Simulation summary

When Ga2ScYO6 (space group #147) is calculated with DFT-PBEsol, the mean electron effective mass is 0.40 m_e.
When CuIr2O6 (space group #136) is calculated with SevenNet-l3i5 (machine-learned potential), the lowest optical phonon at the zone centre (negative if imaginary) is 58.31 cm⁻¹.
When a Cl dopant on a B site (Cl_B) in ZnPt9La3B2 (space group #164) (1/4 substitution) is calculated with DFT (r2SCAN), the substitution energy is 0.79 eV.
We ran DFT-PBEsol on InRh2Mg (space group #123) and found that its density of states within about 0.4 eV of the Fermi level is 0.365 states/eV per atom.
We ran DFT (r2SCAN) on the cadmium oxide(110) surface (space group #140) (10.8 Å thin film) and found that its surface energy is 0.70 J/m2. When CdO (Fm-3m) is measured, the mean surface energy is 0.5 J/m² (rough surface enthalpy from heat of dissolution of powder, heat of solution calorimetry).
When LiBaSr3B3N6 (space group R-3m) is calculated with AK13, the calculated band gap is 4.22 eV.
We ran BEEF-vdW on GdPdIn (space group P-62m) and found that its density of states within about 0.2 eV of the Fermi level is 0.749 states/eV per atom, its spin polarisation near the Fermi level is -9.49 % and its largest spin moment on one atom is 6.783 μB.
We ran PET-OMAD-S (machine-learned potential) on the Cd3Mg2Te5(100) surface (space group #5) (5.1 Å thin film) and found that its surface energy is 0.44 J/m2.
We ran OFR2 on the BiAuO2(110) surface (space group #11) (9.2 Å thin film) and found that its electron affinity is 4.15 eV.
When copper(III) fluoride (space group #12) is calculated with PBEsol+SOC, the largest spin moment on one atom is 1.045 μB and the largest orbital moment on one atom, in size is 0.088 μB.
When Al2AgLiSe4 (space group #82) is calculated with DFT-PBEsol, the volume is 23.5 Å³/atom.
When the AgLaCaTe3(010) surface (space group #11) (4.3 Å thin film) is calculated with HISS+SOC, the electron affinity is 3.47 eV.
When the RhNb4Ta3(110) surface (space group #123) (4.6 Å thin film) is calculated with HISS, the work function is 4.46 eV.
When VIr2Co (space group P4/mmm) is calculated with HISS, the density of states within about 0.4 eV of the Fermi level is 0.337 states/eV per atom.
When a Mo dopant on a P site (Mo_P) in silver thiophosphate (space group #31) (1/4 substitution) is calculated with hybrid DFT (HSE06) (remark: doubtful), the calculated widest gap near the Fermi level is 0.940 eV. When undoped Ag3PS4 (Pmn21) is measured, the band gap is 2.43 eV (powder, diffuse reflectance).
We ran SevenNet-0 (machine-learned potential) on a Cd dopant on an In site (Cd_In) (4-fold site) in SnIn2CuAu2 (space group #115) (1/8 substitution) and found that its substitution energy is 0.21 eV.
We ran DFT-PBEsol on CrNbP (space group #157) and found that its density of states within about 0.4 eV of the Fermi level is 0.793 states/eV per atom, its spin polarisation near the Fermi level is 8.16 % and its largest spin moment on one atom is 0.159 μB.
When Al2InP3 (space group #9) is calculated with DFT (r2SCAN), the bulk modulus is 83 GPa.
We ran DFT (r2SCAN) on AgPd8Fe2 (space group #12) (remark: without LO-TO splitting) and found that its highest zone-center phonon frequency is 216 cm-1.
We ran DFT (r2SCAN) on a neutral vacancy on the Al sublattice (V_Al) in NbAlSrO5 (space group #15) (32-site supercell) and found that its mean outward shift of the defect site's first shell of neighbours is 0.265 Å and its largest shift of a host atom is 0.529 Å.
When a neutral Ag vacancy (site 1 of 3) in Ba5Ag3 (space group Fmmm) (32-atom cell) is calculated with DFT (r2SCAN), the mean outward shift of the defect site's first shell of neighbours is 0.078 Å and the largest shift of a host atom is 0.140 Å.
We ran HSE12s on the GaInTe3(010) surface (space group #9) (19.2 Å thin film) and found that its ionization energy is 5.78 eV.
When a Sb dopant on a Ge site (Sb_Ge) (next to 3 In) in In2Ba3Ge4 (space group #12) (1/12 substitution) is calculated with optB88-vdW (remark: doubtful: it includes the strain energy of another functional's geometry), the substitution energy is -0.34 eV.
We ran r2SCAN+rVV10 on an Al dopant on a Co site (Al_Co) in CoHfSi (space group #62) (1/8 substitution) and found that its density of states within about 0.4 eV of the Fermi level is 0.582 states/eV per atom.